Computed values

Crystal; Space group; Case; expt.; Method; Remark; Result
NiSi; Pnma; freestanding 0.43-nm-diameter nanowire oriented along the [010] direction, modeled as a periodic Ni2Si2 cell of 4 atoms; undoped NiSi (Pnma): band gap = 0 eV (a metal, no gap); DFT (r2SCAN); -; calculated electronic band gap 0.35 eV
third transition state in the aqueous cleavage of the Si-O bond of Si(OH)3-OSiH3 (a cluster model of SiO2) by H3PO4 with H3O⁺; -; "3 further explicit waters, etchant at 1 mol/L, its parts already together, associative path; at this point: Si-O breaks and H transfer"; -; ωB97M-V/SMD//B3LYP-D4; -; "Si-O WBO (bond to leaving group) 0.28; IAO charge on the central Si atom 1.91 e; partial charge on the leaving oxygen from intrinsic atomic orbital analysis -0.84 e"
reaction Ru(CH2CHCHCH2)(PhEt)* → Ru(CH2CHCHCH2)* + PhEt* on Ru(10-15); -; PhEt: ethylbenzene; -; r2SCAN+rVV10//rev-vdW-DF2; this method puts whole depositions too far uphill; reaction energy E_rxn, non-interacting separate adsorbates -1.80 eV
V_O–2H complex near the interface of a-Al2O3 on a-InGa3Zn2O8; -; 0.4 angstroms inside the Al2O3 (amorphous) from interface 2; -; hybrid DFT (HSE06); one site in one model; total spin magnetic moment (q = +2) 0.00 μ_B
amorphous In-Ga mixed oxide with a molar In-to-Ga ratio of 1:5; -; "O atom (bonded to 3 Ga; 2.70 Å from the defect) at an O vacancy holding one H (charge +1; as H on metal; the missing O was bonded to 3 Ga; nearest metals Ga at 1.8 Å, Ga at 1.8 Å, Ga at 2.2 Å, Ga at 3.5 Å and Ga at 3.9 Å)"; -; LAK on r2SCAN geometries; "such values missed their lab check; a learned potential made the glass"; ¹⁷O quadrupole coupling constant (C_Q) 4.66 MHz
a-HfO2 (6.7 OH/nm²); -; reaction O-H* + Hf(NMe2)4 → O-Hf(NMe2)3* + HNMe2 (Hf(NMe2)4 = tetrakis(dimethylamido)hafnium), in-plane cell area 1.19 nm², pressure of the gas 10 Pa; -; transition-state theory on HSE06-D3(BJ)//r2SCAN+rVV10; "not checked against measurements; one patch of a glass that a learned potential made; with estimated vibrations"; "Arrhenius activation energy of the gaseous product's desorption step, 250 °C 0.71 eV; log10 of the desorption rate constant of the gaseous product in s⁻¹ at 250 °C 12.4"
electron-induced dipolar dissociation of gaseous GaHF2 into F⁻ and GaHF⁺; -; -; -; PBE0-D3(BJ)//ωB97X-D3(BJ); not checked against measurements; thermochemical threshold at 0 K 10.04 eV
2H-MoS2; P63/mmc; Ca on Mo's site, with the pure elements as reservoirs; -; hybrid DFT (HSE06); "a hybrid suits this metal reservoir poorly; not checked against measurements"; "formation energy (EF = Eg/2) 2.89 eV; q minimizing the formation energy E_f(q) at EF = Eg/2 above the VBM -1 e; defect formation energy ΔHD,q (q = 0, EF = EV) 3.49 eV; defect formation energy ΔHD,q (q = -1, EF = EV) 3.62 eV; defect formation energy ΔHD,q (q = -2, EF = EV) 4.41 eV"
isolated Mo atom dissolved in borosilicate glass (B/Si = 4/15); -; charge state +2, EF at midgap, averaged over the lowest-energy site of each cell; -; DD-PBE0 on r2SCAN geometries; "not checked against measurements; the glass is a bond-switching model"; solution energy relative to an isolated Mo atom -1.20 eV
F occupying the oxygen site in underdense a-InGaZnO4 (ρ = 4.75 g cm⁻³); -; O site with Ga–O = 1.82 Å and In–O = 2.15, 2.16 Å before defect formation; -; hybrid DFT (HSE06); "a learned potential made the glass; not checked against measurements; one site in one model"; "reaction energy for filling the oxygen vacancy with ½F2 (charge state 0 → +1, Fermi level at the CBM, negative if favorable) -4.14 eV; reaction energy for filling the oxygen vacancy with ½F2 (charge state +2 → +1, Fermi level at the CBM, negative if favorable) -4.68 eV"
surface step HCOOH* + Cl* → HCOO* + HCl* on the (110) face of tungsten; -; -; -; rev-vdW-DF2; "this method missed its lab check; a lower path, on which other bonds change too, may exist"; activation energy relative to the separately adsorbed reactants 1.49 eV
CH3NC(CH3)NCH2 on Al/Ni-terminated NiAl(110); -; -; -; optB88-vdW//rev-vdW-DF2; the same calculation in rev-vdW-DF2 missed its lab check; "adsorption energy (negative values indicate binding) -2.41 eV; formation energy w.r.t. CH4(g) + NH3(g) + H2(g) 3.62 eV"
clean Mo(110); -; ordered monolayer of the carboxylic acid C5H10O2 (R-COOH → RCOO* + ½ H2, R = butyl), grafting density 4.09 molecules/nm², 2 per simulation cell; -; r2SCAN+rVV10 on rev-vdW-DF2 geometries; not checked against measurements; surface work function prior to functionalisation 4.77 eV
Al2O3 (amorphous, bare surface); -; "MoCl5 adsorbed on a full inhibitor layer of (dimethylamino)trimethylsilane (bound by SiMe3(NMe2) → SiC4H12N* + CH3*; 0.9 per nm²), 1.11 nm² periodic slab model"; -; transition-state theory on optB88-vdW//r2SCAN+rVV10; "not checked against measurements; one patch of a glass that a learned potential made; with estimated vibrations"; "Arrhenius activation energy for molecular desorption (400 °C) 1.47 eV; log10(k_des/s⁻¹) for molecular desorption at 250 °C 3.7; log10(k_des/s⁻¹) for molecular desorption at 400 °C 6.9; log10(k_des/s⁻¹) for molecular desorption at 550 °C 8.9"
TiO2 (rutile); -; (101)-oriented film strained by 50% of its lattice mismatch with IrO2, P21/c phase; -; HSE06 on r2SCAN+rVV10 geometries; not checked against measurements; calculated energy band gap 3.4 eV
elementary step WO(OH)* + * → WO2* + H* on tetragonal WSi2(112) with Si termination; -; -; -; harmonic transition-state theory on rev-vdW-DF2; "this method missed its lab check on barriers; the surface itself rearranges"; common logarithm of the rate constant of the back reaction in s⁻¹ per site, at 300 °C and unit coverages 0.9
interstitial Cl atom beneath the Al3Ta(110) surface with Al termination; -; 1.4 Cl atoms/nm², lowest-energy site 2.15–5 Å below the surface; -; rev-vdW-DF2; "this method missed its lab check on pure metals; metastable, as a structure with a displaced host atom lies over 1 eV lower"; "ΔE_abs(Cl) vs. HCl(g) − ½ H2(g) (< 0 exothermic) 5.12 eV; energy relative to the Cl adatom 6.71 eV"
Ta; Im-3m; freestanding 0.67-nm-thick (111)-oriented thin film, 7-layer slab at 300 K, current in the [1-21] direction; -; DFT (r2SCAN); "not checked against measurements; magnetic here, unlike the bulk, perhaps spuriously; functionals differ widely on its moments"; "width-normalized ballistic conductance 3.89 G₀/nm; ballistic conductance per unit area 0.451 ×10¹⁵ S/m²; ballistic conductance per unit area relative to bulk 0.263; conductivity normalised by its bulk value at the same constant τ 0.160; G↑/(G↑ + G↓) in the ballistic limit (↑ = majority spin) 50 %"
(0001)-oriented β-Si3N4 with surface concentrations of 6.0 × 10¹⁴ NH2/cm² and 6.0 × 10¹⁴ NH/cm²; -; Ge atom (bonded to 4 Cl, and to N of the surface) of intact adsorbed GeCl4, coverage = 0.67/nm2; -; HSE06 ΔSCF on r2SCAN+rVV10 geometries; "not checked against measurements; a 3p hole stands in for the 3d one; a bond of the surface opens"; shift in Ge 3d5/2 core ionisation energy relative to germanium attached to 4 Cl in GeCl4 gas -4.00 eV
a free-standing (112) film of 8 cation layers cut from tetragonal (P42/nmc) ZrO2; -; indexed on a 3.6 × 3.6 × 5.2 Å cell, in-plane lattice relaxed, with areas as cut, bare; -; r2SCAN+rVV10; not checked against measurements; energy of the parent bulk crystal relative to the bulk monoclinic (P21/c) phase 60.9 meV per cation
a 4-atom Mo cluster on bare TaC(100); -; lowest flat-lying form; -; r2SCAN+rVV10; -; "shortest Mo-Mo distance in the cluster 2.47 Å; minimum distance to surface C atoms 2.02 Å; net Bader charge of the cluster 0.57 e; Hirshfeld-partitioned net spin moment on the supported cluster 0.8 μ_B; cluster adhesion energy referenced to the unrelaxed gas-phase cluster in its supported shape (positive means bound) 11.85 eV"
amorphous SiBCN with 8 at.% H (Si28B24N54C8H10 model); -; reaction B-C + H2 → B-H + H-C of one molecule with one B-C bond, at one 1.42 Å bond picked for a low product, with the attacked B bonded to 1 N and 1 C, and the leaving C to 1 B and 2 Si at angles of 117° and 125° to the bond; -; r2SCAN+rVV10; "this method missed its lab check on reaction energies; the glass is a bond-switching model; other bonds change too; this glass's gap and easiest reactions may be those of defects; the attacked bond doesn't fully break"; product-state energy with the free molecule plus empty glass as the zero of energy (negative = more stable) -1.26 eV
the gas-phase abstraction Cu(iPr-amd) + H → Cu(CH3CH(CH3)NC(CH2)NCH(CH3)CH3) + H2; -; iPr-amd: N,N'-diisopropylacetamidinate; -; PBE0-D3(BJ)//ωB97X-D3(BJ); the same calculation in ωB97M-V missed its lab check on activation energies; activation enthalpy at 298 K relative to the separated reactants on the doublet surface 16.9 kJ/mol
LuPtSn; P-62m; r2SCAN structure; -; DFT (r2SCAN); -; "ballistic conductance per unit area across the (0001) plane 0.406 ×10¹⁵ S/m²; ballistic conductance per unit area across the (10-10) plane 0.190 ×10¹⁵ S/m²; ballistic conductance per unit area across the (11-20) plane 0.183 ×10¹⁵ S/m²; ballistic conductance per unit area across the (10-11) plane 0.377 ×10¹⁵ S/m²"